Calculated properties

Task: estimate the r2SCAN+rVV10 result for C16H13ClINO (P-1).
Answer: N 2p orbital occupancy per atom 3.2, barycentre of the filled part of the N 2p band referenced to the valence band edge Ev -4.58 eV, I 5p orbital occupancy per atom 4.9, barycentre of the filled part of the I 5p band referenced to the valence band edge Ev -1.55 eV, Cl 3p orbital occupancy per atom 5.0 and barycentre of the filled part of the Cl 3p band referenced to the valence band edge Ev -3.25 eV

Task: estimate the r2SCAN+U result for calcium chromite (CaCr2O4) (Pmmn, No. 59).
Answer: maximum local spin magnetic moment μ_spin within a sphere 2.43 Bohr magnetons and energy of the lowest competing magnetic order relative to the lowest altermagnetic order -4.3 meV per magnetic atom
In experiments on CaCr2O4 (Pnma), the ordered moment is 2.88 μB (for Cr, 1.5 K, neutron powder diffraction).

Task: estimate the r2SCAN+rVV10 shifted to the HSE06 gap result for thallium cerium yttrium sulfide (Tl3CeY2S6) (C2/m, No. 12).
Answer: index of refraction for a-polarized light (589 nm) 2.44, refractive index nb at 589 nm 2.44 and refractive index at 589 nm normal to the ab plane 2.49

Q: What does DFT-r2SCAN give for titanium manganese germanide (Ti2Mn3Ge) (R-3m, No. 166)?
A: The volume per atom is 14 A^3/atom.

Task: estimate the r2SCAN+U result for K2WF7 (C2/c).
Answer: closest W–F contact distance 1.94 Å and closest K–F contact distance 2.63 Å

Task: estimate the r2SCAN+U result for CaTi2O4 (Pmmn).
Answer: energy above the convex hull 55 meV per atom and ρ 3.79 g cm⁻³

Q: What does r2SCAN+rVV10 give for lithium chromium telluride (LiCr5Te8) (F-43m, No. 216)?
A: The volume per atom is 26 A^3/atom.

Task: estimate the DFT-r2SCAN result for SrCo2Ga intermetallic (P6_3/mmc, No. 194) (remark: metallic, and in good metals electrons carry most of the heat).
Answer: B/G ratio 2.53, longitudinal wave speed cL 4.47 km/s, S-wave velocity VS 2.27 km/s, mean sound speed 2.55 km/s, θ_Debye 278 K and minimum lattice contribution to the thermal conductivity 0.67 W/mK

Task: estimate the DFT-r2SCAN result for Y4PdZn3 intermetallic (P4/mmm, No. 123).
Answer: Y 4d orbital occupancy per atom 2.4, DOS-weighted average of E − EF over occupied Y 4d states -1.86 eV, Pd 4d orbital occupancy per atom 9.3, DOS-weighted average of E − EF over occupied Pd 4d states -3.35 eV, Zn 3d orbital occupancy per atom 9.9 and DOS-weighted average of E − EF over occupied Zn 3d states -7.22 eV

Task: estimate the r2SCAN+U result for strontium chromium fluoride (SrCrF4) (I4/mcm, No. 140).
Answer: elastic constant C11 97.4 GPa, elastic constant C12 52.2 GPa, elastic constant C13 56.4 GPa, elastic constant C33 133 GPa, elastic constant C44 31.5 GPa and elastic constant C66 33.7 GPa

Task: estimate the r2SCAN shifted to the HSE06 gap result for lithium copper bromide (Li2CuBr4) (C2/m, No. 12).
Answer: long-wavelength limit of the optical refractive index n∞ 1.99, electronic contribution to the dielectric constant 3.96, RI at 589 nm 2.21, double refraction at long wavelengths 0.267, refractive-index anisotropy at 589 nm 0.476 and absorption threshold for vertical transitions at α = 1 μm⁻¹ 2.36 eV

Task: estimate the DFT-r2SCAN result for barium gold oxide (Ba3Au3O) (C2/m, No. 12).
Answer: plasma frequency 2.00 eV, vF,rms 2.70 ×10⁵ m/s, ρλ 35.3 ×10⁻¹⁶ Ω m², minimum plasma frequency 1.55 eV, highest plasma frequency ωp in any direction 2.56 eV and ρλ product along the best axis 22.9 ×10⁻¹⁶ Ω m²

Task: estimate the DFT-r2SCAN result for Sc5Pd2Au (I4/mcm).
Answer: Sc 3d orbital occupancy per atom 1.8, DOS-weighted average of E − EF over occupied Sc 3d states -1.78 eV, Pd 4d orbital occupancy per atom 9.3, DOS-weighted average of E − EF over occupied Pd 4d states -3.97 eV, Au 5d orbital occupancy per atom 9.6 and DOS-weighted average of E − EF over occupied Au 5d states -5.15 eV

Q: What does DFT-r2SCAN give for HfZnAl intermetallic (Imma, No. 74)?
A: The net magnetization is 0.0 Bohr magnetons per atom.

Task: estimate the r2SCAN+U result for magnesium cadmium neptunium oxide (MgCdNp2O8) (Cmmm, No. 65).
Answer: magnitude of the Np spin magnetic moment with spin-orbit coupling 0.88 Bohr magnetons

Task: estimate the r2SCAN+rVV10 result for strontium rhodium antimonide (Sr3RhSb3) (C2/m, No. 12).
Answer: electric field gradient (EFG) Vzz at rhodium nuclei 3.03 ×10²¹ V/m² and EFG asymmetry (Rh) 0.62